First-principles data

formula; space group; case; method; remark; result; measured
monoclinic HfZrGe₂O₈; C2/m, No. 12; in the unit cell of HfZrTi₂O₈; r²SCAN; -; m_h* (harmonic average over directions) 1.135 m_0; -
HoCoCd2Ga3; P-4m2; -1.5% biaxial strain in the (001) plane; GGA-PBE; -; perpendicular strain ε_⊥ along the (001) normal 1.579 %; -
rock-salt SnTe; Fm-3m; -; PET-OMAD-S (machine-learned potential); -; "longitudinal acoustic velocity (polycrystalline average) 3.315 km s⁻¹; aggregate shear-wave velocity V_S 1.815 km s⁻¹; Debye characteristic temperature from elastic data 191.9 K"; longitudinal speed of sound = 3.23 km/s (298 K), transverse speed of sound = 1838 m/s, Debye temperature = 132 K (cubic)
pyrite-type RuS2; Pa-3; -; GGA-PBEsol; -; volume 14.5 A^3/atom; volume = 14.72 Å³/atom (diffraction)
trigonal Sn₂GeSeTe₂; P-3m1, No. 164; under biaxial strain of +1.6% in the (0001) plane, other dimensions fixed; GGA-PBEsol; doubtful; E_strain 4.705 meV/atom; -
orthorhombic WMoO₆; Pmma, No. 51; under +3.6% shear between [100] and [001]; GGA-PBE; -; "average nearest-neighbour interatomic distance 1.822 angstrom; shortest bond length from W to its first coordination sphere 1.760 angstrom; d_max from W to its first coordination shell 1.913 angstrom"; -
BiPTe; P3m1; -; optB88-vdW; doubtful: it includes the strain energy of another functional's geometry; ΔH_f 0.10 eV atom⁻¹; -
monoclinic SiGe; Cm, No. 8; -; GGA-PBEsol; -; volume 21.3 A^3/atom; -